Calculated properties

formula  symmetry  system  functional  remark  result  observed
Ca2LaPt2PdGa3  Amm2  at 9 GPa  HSE12  -  near-Fermi-level density of states (DOS, window half-width ≈ 0.2 eV) 0.387 states/eV per atom  -
Cu2Se6Te  No. 162  at the lattice parameters of Pd2TeSe6  PBEsol  -  Voigt–Reuss–Hill shear modulus 21.20 GPa; Hill-averaged Young's modulus 57.34 GPa; C11 95.74 GPa; C12 45.13 GPa; C13 52.90 GPa; C33 89.58 GPa  -
Cu2GeSe3  Cc  -  LDA  doubtful: the gap is so narrow that the bands may be crossed or inverted  calculated band gap 0.06 eV  band gap = 0.81 eV (300 K, optical absorption edge)
TiIr7  Fm-3m  -  GFN1-xTB (tight binding)  without LO-TO splitting  highest phonon wavenumber at q = 0 (without LO–TO splitting) 173 cm-1  -
MgPb2Sn2Te5  No. 160  -  PET-OMat-S (machine-learned potential)  -  bulk modulus 39 GPa  -
Ga2N5Sc2Y  No. 160  -  SevenNet-0 (machine-learned potential)  -  atomic volume 11.4 Å³ per atom  -
Cu2S2SnTe  No. 44  -  HISS  -  calculated minimum direct energy gap 1.270 eV  -
trigonal Se  P3121  -  mBJ  -  optical reflectance for 589 nm light 28.87 %; RI at 589 nm 3.292; extinction coefficient at 589 nm 0.301; RI at 193 nm 1.882; extinction coefficient at 193 nm 0.906  refractive index = 2.737 (trigonal, class 32, single crystal, at 1150 nm, in the basal plane)
NaCuMnSe2  Cm  -  PBEsol+DMFT  -  calculated band gap 1.30 eV  -
Re2S7SeTi2  No. 156  at a pressure of 2 GPa  LDA  -  net spin moment 0.00 μ_B/atom  -
wurtzite-derived Mg2SbN3  Cmc21  -  evGW@r2SCAN  -  calculated minimum direct energy gap 3.186 eV  -
S6TiVZr  No. 8  at the lattice parameters of ZrTiVSe6  HSE06+D3(BJ)  -  net spin moment 0.11 μ_B/atom  -